Simulation summary

With AM05, we obtain for hexagonal ScAg2Al3 (space group P6/mmm, no. 191) (on the lattice of ScCu2Al3) a calculated E_gap of 0.00 eV.

Calculations on orthorhombic HgZn4Te5 (space group Imm2, no. 44) with GW (G₀W₀@r2SCAN) yield a calculated E_gap of 1.75 eV.

Calculations on NbSe2 (space group R-3m) with rVV10+SOC yield a calculated E_gap of 0.00 eV. In experiments on NbSe2 (trigonal prismatic polymorph), the band gap is 0 eV (a metal, no gap).

Calculations on trigonal WTaSi2C4 (space group P3m1, no. 156) with vdW-DF-cx yield a calculated E_gap of 0.00 eV.

Calculations on cubic gallium niobate (GaNbO4) (space group F-43m, no. 216) with r2SCAN+D3(BJ) yield a calculated E_gap of 5.64 eV.

Calculations on tetragonal SrAg2PbS4 (space group I-42m, no. 121) (-1.5% uniaxial strain along [100]) with HSE06 hybrid DFT yield a calculated E_gap of 0.00 eV.

Calculations on Si5GeSn4 (space group I-4m2) (at 8 GPa) with PBEsol+D3(BJ) (remark: doubtful: the gap is so narrow that the bands may be crossed or inverted) yield a calculated E_gap of 0.03 eV.

Calculations on hexagonal Zr4SnC2As (space group P-6m2, no. 187) with HSE03 yield a calculated E_gap of 0.00 eV.

Calculations on Cs2SeCl4Br2 (space group I4/mmm) (+1.5% biaxial strain in the (001) plane) with DSH yield a calculated E_gap of 3.93 eV.

With TM, we obtain for BaGeP2Se8 (space group C2/m) a calculated E_gap of 0.00 eV.

With HSE12, we obtain for rhombohedral magnesium cyanamide (MgCN2) (space group R-3m, no. 166) (+1.5% biaxial strain in the (0001) plane) a calculated E_gap of 5.63 eV.

With WC, we obtain for tetragonal Ba2GaO3Cl (space group P4/nmm, no. 129) (on the lattice of Ba2ScO3Cl) a calculated E_gap of 1.40 eV.

With EV93, we obtain for orthorhombic barium azide (BaN6) (space group Fddd, no. 70) a calculated E_gap of 4.05 eV.

With PBEsol+D3(BJ), we obtain for trigonal PbAu2ZnGa (space group P3m1, no. 156) a calculated E_gap of 0.00 eV.

With HSE06 hybrid DFT, we obtain for tetragonal Ti4ZrCu (space group P4/mmm, no. 123) a calculated E_gap of 0.00 eV.

With evGW0@r2SCAN, we obtain for BaCN2 (space group R-3m) (-1% biaxial strain in the (0001) plane) a calculated E_gap of 4.69 eV.

Calculations on orthorhombic Cu2HgPbS2Se2 (space group Fmm2, no. 42) with r2SCAN meta-GGA yield a calculated E_gap of 0.00 eV.

With DFT-LDA, we obtain for tetragonal FeCo2PdN (space group P4/mmm, no. 123) a calculated E_gap of 0.00 eV.

Calculations on monoclinic RbBe2F5 (space group C2, no. 5) with HSE06 hybrid DFT yield a calculated E_gap of 9.31 eV.

With B3LYP, we obtain for rhombohedral cesium lead bromide (CsPbBr3) (space group R-3c, no. 167) a calculated E_gap of 3.25 eV.

With HSE06 hybrid DFT, we obtain for Cs2SeF2Cl4 (space group I4/mmm) (+1.5% uniaxial strain along [110]) a calculated E_gap of 3.58 eV.

With r2SCAN meta-GGA, we obtain for orthorhombic Ba4PCl5 (space group Immm, no. 71) a calculated E_gap of 1.87 eV.

Calculations on orthorhombic Ba4SbAs (space group Cmcm, no. 63) with HSE06 hybrid DFT yield a calculated E_gap of 0.00 eV.

With HSE06 hybrid DFT, we obtain for rhombohedral Rb2PbSe2O8 (space group R-3m, no. 166) a calculated E_gap of 5.27 eV.

With r2SCAN meta-GGA, we obtain for orthorhombic SrLuAuS3 (space group Cmcm, no. 63) a calculated E_gap of 2.11 eV.

Calculations on 2H-silicon (-0.5% uniaxial strain along [0001]) with HSE06 hybrid DFT yield a calculated E_gap of 0.97 eV. When unstrained Si (4-layer polytype, P63/mmc) is measured, the band gap is 1.2 eV (optical transmission).

With HSEsol+SOC, we obtain for tetragonal YNi2Al (space group P4/mmm, no. 123) (on the lattice of ScNi2Al) a calculated E_gap of 0.00 eV.

With AM05, we obtain for orthorhombic In3Al2P4As (space group Imm2, no. 44) a calculated E_gap of 1.14 eV.

With DFT (PBEsol), we obtain for tetragonal LaCoSi (space group I4_1md, no. 109) (on the lattice of LaPdSi) a calculated E_gap of 0.00 eV.

Calculations on BaCu2InS4 (space group I222) with HSE06 hybrid DFT yield a calculated E_gap of 0.00 eV.

With DFT-LDA, we obtain for orthorhombic Mo3Ru (space group Immm, no. 71) (on the lattice of Nb3Ru) a calculated E_gap of 0.00 eV. Experiment gives unstrained Mo3Ru (A15, Pm-3n) a band gap of 0 eV (a metal, no gap).

Calculations on rhombohedral InGa4P2As3 (space group R3m, no. 160) (+2.4% biaxial strain in the (0001) plane, other dimensions held) with HSE06 hybrid DFT yield a calculated E_gap of 1.03 eV.